Crystal  Space group  experiment  Functional  Volume by a learned potential, on a structure that it relaxed and DFT didn't [Å³ per atom]  Formation energy by a learned potential, on a structure that it relaxed and DFT didn't [eV per atom]  Energy above rivals by a learned potential, on a structure that it relaxed and DFT didn't [meV per atom]
Pt2AuSe6  R-3  -  a learned potential, on a structure that the potential relaxed and DFT didn't  19.90  -0.228  55
orthorhombic Ir2ZnB2  #65  Ir2ZnB2 (I4/mmm): volume 11.08 Å³/atom (diffraction)  a learned potential, on a structure that the potential relaxed and DFT didn't  11.00  0.008  320
monoclinic Li31GdPO8Cl15  #8  -  a learned potential, on a structure that the potential relaxed and DFT didn't  13.64  -2.042  62
Nb2Ni2Sn  P4/mbm  -  a learned potential, on a structure that the potential relaxed and DFT didn't  15.33  -0.213  76
rhombohedral Sr3MoO6  #148  -  a learned potential, on a structure that the potential relaxed and DFT didn't  14.62  -2.846  38
LiY2BiO6  P21/c  -  a learned potential, on a structure that the potential relaxed and DFT didn't  12.40  -2.656  50
trigonal WMnIrB5  #164  -  a learned potential, on a structure that the potential relaxed and DFT didn't  9.11  -0.210  96
tetragonal Nb4CN4  #87  -  a learned potential, on a structure that the potential relaxed and DFT didn't  11.33  -0.921  212